First-principles data

compound, symmetry, system, functional, remark, result, measured
MnSe, C2/m, +2% biaxial strain in the (11-20) plane, DFT (r2SCAN), -, maximum local spin moment 4.307 μB, -
InGaN2, Pmc21, "(0 1 0) slab, d_slab = 5.9 Å", HSE06@PBE, -, theoretical VBM–CBM gap 1.7 eV, "In0.5Ga0.5N (alloy, wurtzite, P63mc): band gap = 1.75 eV (film, 295 K, optical absorption)"
Co2AgCu2, C2/m, -, DFT (PBEsol), -, average volume per atom 12 Å³ per atom, -
Mn4Al11, P-1, "Zn substituting for Al (site 3 of 6), 1 in 22", PET-OMat-S+D3(BJ) (machine-learned potential), -, ΔE_sub 0.5 eV, -
Al3GaP2N2, Cmc21, -, DFT (PBEsol), doubtful: it includes the strain energy of another functional's geometry, ΔH_f -0.8 eV per atom, -
Bi2Sb2Se3Te3, Cm, -, HSE06@PBE, -, theoretical minimum direct band gap 0.502 eV, -
Re2N, P63/mmc, "neutral B interstitial, 24-atom cell, N-rich", DFT (PBEsol), doubtful, defect formation energy 2.3 eV, -
TiMo2WFe8, P3m1, -, PET-OMat-S (machine-learned potential), -, polycrystalline shear modulus in the Voigt-Reuss-Hill approximation 87.59 GPa; Young's modulus (Voigt–Reuss–Hill average) 223.7 GPa; elastic constant C11 292.4 GPa; elastic constant C12 95.98 GPa; elastic constant C13 108.7 GPa; elastic constant C33 291.1 GPa, -
cubic BN, -, "(1 1 0) slab, d_slab = 14.0 Å", RPBE, -, E_vac − E_CBM 4.0 eV, "BN (cubic, F-43m): electron affinity = -0.3 eV"
Ti2TaNbRu4, P4/mmm, "neutral B in an interstitial position, 32-atom supercell, referenced to the pure elements", SevenNet-0 (machine-learned potential), -, defect formation energy 0.9 eV, -
PbSbS2Br, C2/m, "(1 0 0) slab, d_slab = 6.8 Å", DFT (PBE), doubtful: it includes the strain energy of another functional's geometry, E_surf 0.2 J/m^2, -
NbSSe, P3m1, "In substituting for Nb (site 1 of 4), dopant: In, 8.33%", PBE+D3(BJ), -, unit-cell edge length a 3.384 Å; lattice constant c 23.99 Å; mean dopant-site bond length (CN = 6) 2.694 Å; relative change in mean atomic volume 2.027 %, -
NaLiTa2O6, R3, -, MACE-MPA-0 (machine-learned potential), -, polycrystalline shear modulus in the Voigt-Reuss-Hill approximation 36.40 GPa; Young's modulus (Voigt–Reuss–Hill average) 93.27 GPa; elastic constant C11 200.7 GPa; elastic constant C12 90.25 GPa; elastic constant C13 18.82 GPa; elastic constant C33 80.18 GPa, -
zincblende GaN, F-43m, "(1 1 0) slab, d_slab = 6.4 Å", HSE06@PBE, -, E_vac − E_VBM 6.7 eV, GaN (P63mc): ionisation energy = 7.5 eV (p-type; sum of electron affinity and band gap)
Ga3AlN2P2, P3m1, "O substituting for N (next to 1 Al and 3 Ga), substituted fraction x = 1/8", DFT (PBEsol), -, DOS within ~0.4 eV of E_F 0.081 states/eV per atom, -
Si2CGe, R3m, -, DFT (PBE), doubtful, lattice constant c 18.17 Å, -